DFT results

Crystal  Symmetry  Case  experiment  Functional  Remark  Result
PbVO3  P4mm  spins alternating (001) planes  -  r2SCAN  doubtful: it includes the strain energy of another functional's geometry  energy difference E − EFM (reference initialized as FM) 3.67 meV per V atom
TlInP2  R3m  -2% biaxial strain in the (11-20) plane  -  MACE-MPA-0+D3(BJ) (machine-learned potential)  without LO-TO splitting  ω_max(Γ) 327 cm⁻¹
RhIn3  P42/mnm, tetragonal  -  -  PBE  -  DOS near EF (about ±0.4 eV) 0.289 states/eV per atom
CuV2O6  P-1  +1.5% biaxial strain in the (010) plane  -  PBE  -  calculated band gap 1.7 eV
wurtzite SiGe  P63mc  +3.6% biaxial strain in the (0001) plane, other dimensions held  Si0.5Ge0.5 (diamond-type random alloy, Fd-3m): highest zone-centre phonon = 490 cm⁻¹ (film, 300 K, Raman scattering)  LDA  without LO-TO splitting  ω_max(Γ) 391 cm⁻¹
2H-tantalum disulphide  -  at 1.5 GPa  -  PBE+D3(BJ)  -  lowest zone-centre optic mode frequency (negative when imaginary) 22.64 cm⁻¹
MgHg2O3  Cmc21, orthorhombic  -  -  MACE-MPA-0 (machine-learned potential)  -  atomic volume 16 Å³ per atom
Ir6GeSi2  P-62m, hexagonal  -  -  MACE-MPA-0 (machine-learned potential)  -  heat of formation -0.2 eV per atom
Rb2SnGeBr6  P4/mmm, tetragonal  -  -  HSE06  -  calculated direct band gap 0.341 eV
BaSrFeBiO6  F-43m  at 8 GPa  -  PBEsol  not the ground state  atomic volume 13 Å³ per atom
TaIrO4  P21/c, monoclinic  at 20 GPa  -  PBEsol  doubtful: the gap is so narrow that the bands may be inverted  electron effective mass 0.99 m_e
rock-salt hafnium(IV) carbide  -  -  -  RPBE  -  atomic volume 13 Å³ per atom